Calculated properties

PBEsol gives Na3PuO4 (Fmmm) (biaxially strained by +3.6% in the (001) plane, cell otherwise fixed) a highest spin moment of any atom of 2.634 μB, an energy relative to the unstrained structure of 15.03 meV/atom and an average in-plane stress (σ_xx + σ_yy)/2 (tensile > 0) of 4.744 GPa. mBJ gives Sn3SiS4Se4 (P2/m) (+0.75% equibiaxial strain in (100)) a CBM effective mass of 0.47 m₀. r²SCAN gives ordered Mg0.2Hg0.8S (P6_3mc) an energy per atom referenced to the P3m1-ordered phase with 20% unlike pairs of 0.329 meV/atom. TM predicts that Ti3CrSe8 (P-3m1) has a total magnetic moment per atom of 0.22 μB/atom. OFR2 predicts that HfRu3C (Pm-3m) has a volume per atom of 13.3 Å³/atom. PBEsol gives GaIn3AlN5 (R3m) (-1.5% uniaxial strain along [11-20]) (remark: doubtful: the gap is so narrow that the bands may be crossed or inverted) a calculated E_gap of 0.04 eV. PBEsol gives Y4C3 (R-3m) (P = 4 GPa) a volume per atom of 17.9 Å³/atom. HSE06 gives Rb2CdPb (Cmcm) a calculated E_g (direct) of 0.691 eV. SCAN+rVV10 predicts that MoGa6 (Fm-3m) has a volume per atom of 16.6 Å³/atom. PET-OMat-S (machine-learned potential) gives Ti3VTe6 (R-3) a K_0 of 39 GPa. MACE-MPA-0 (machine-learned potential) gives BaAlO3 (Pm-3m) (fixed BaInO3 cell) a longitudinal wave speed c_L in a polycrystal of 4.347 km s⁻¹, an aggregate shear-wave velocity V_S of 2.616 km s⁻¹ and a Θ_D (elastic) of 344.1 K. LDA predicts that CaMg2Co (Cmcm) has a calculated E_gap of 0.00 eV. PBEsol predicts that La2NBi (P4/nmm) has a volume per atom of 26.8 Å³/atom. Experimentally, unstrained UCoGa5 (P4/mmm) has a volume of 17.24 Å³/atom (diffraction). PET-OMat-S (machine-learned potential) gives UCoGa5 (P4/mmm) (uniaxially strained by +2% along [001]) a volume per atom of 17.5 Å³/atom. r²SCAN gives WMoRu5Ir (C2) a volume per atom of 14.1 Å³/atom. PBEsol gives CoRh3Bi4S4 (R3) (remark: doubtful: the gap is so narrow that the bands may be inverted) a harmonic mean of the directional hole effective masses of 0.367 m₀. PET-MAD-S 1.6 (machine-learned potential) predicts that Y2ZrIr3 (P4/mmm) (remark: without LO-TO splitting) has a highest Γ-point phonon frequency of 211 cm^-1. PBEsol gives NbPd2 (Immm) a density of states within about 0.2 eV of the Fermi energy of 0.612 states/eV per atom, a Fermi velocity averaged over the Fermi surface of 5.558 10⁵ m/s, a Hill shear modulus of 88.36 GPa, a Hill-averaged Young's modulus of 234.1 GPa, a Poisson's ratio from the Hill-averaged bulk and shear moduli of 0.325 and a longitudinal wave speed c_L in a polycrystal of 5.535 km s⁻¹. When unstrained MnCoGe (Pnma) is measured, the net moment is 1.29 μB/atom. r²SCAN gives MnCoGe (Pnma) ([100], [001] shear strain component = +1.12%) a total magnetic moment per atom of 1.32 μB/atom. Experimentally, MgSiO3 (Pbca) has a volume of 10.39 Å³/atom (diffraction). CHGNet 0.3.0 (machine-learned potential) gives post-perovskite magnesium metasilicate a volume per atom of 8.3 Å³/atom. HSE06 gives ZrMo2SiC4 (P3m1) (remark: doubtful: it includes the strain energy of another functional's geometry) a ΔE_f of 0.12 eV atom⁻¹. TASK predicts that ordered RbTe0.75Se0.25 (Pm) (fixed Cs4Te3Se cell) has a calculated E_g (direct) of 1.841 eV. HSE06 gives ordered MgSe0.125Te0.875 (Pmm2) a calculated E_gap of 3.00 eV. PBEsol predicts that MoZn2 (Cmcm) has a density of states within about 0.2 eV of the Fermi energy of 0.449 states/eV per atom. r²SCAN+SOC gives YZnPb (P6_3/mmc) a volume per atom of 24.0 Å³/atom. r²SCAN gives BaSm2Se3 (P-3m1) a density of states within about 0.2 eV of the Fermi energy of 1.593 states/eV per atom, a spin polarisation near the Fermi level of 92.87 % and a highest spin moment of any atom of 5.747 μB. HSE06 predicts that Sr2Sc2O5 (Pbam) (P = 6 GPa) has a calculated E_gap of 4.44 eV. r²SCAN predicts that TiMnRu2 (P4/mmm) has a volume per atom of 14.0 Å³/atom. r²SCAN predicts that Sr2Ir (C2/m) has a calculated density of 6.384 g cm⁻³, a mean NN distance of 2.925 angstrom, a unit-cell parameter a of 11.88 angstrom, a b-axis length of 4.551 angstrom, a unit-cell edge length c of 8.510 angstrom and an angle between the a and c axes of the conventional cell of 123.8 deg. PET-OMat-S (machine-learned potential) predicts that alpha′-CoFe (uniaxially strained by -0.8% along [001]) has an energy relative to the unstrained structure of 0.315 meV/atom and a uniaxial tensile stress (negative in compression) of -1.014 GPa. MS0 gives SbBiTe3 (C2/m) (remark: doubtful: it includes the strain energy of another functional's geometry) a ΔE_f of -0.12 eV atom⁻¹. MACE-MPA-0 (machine-learned potential) predicts that CaCu2Ga (R-3m) (fixed CaCu2Al cell) has a Hill shear modulus of 26.61 GPa, a Hill-averaged Young's modulus of 67.28 GPa, an elastic tensor component C11 of 132.7 GPa, an elastic tensor component C12 of 50.72 GPa, an elastic tensor component C13 of 11.49 GPa and an elastic tensor component C33 of 61.68 GPa.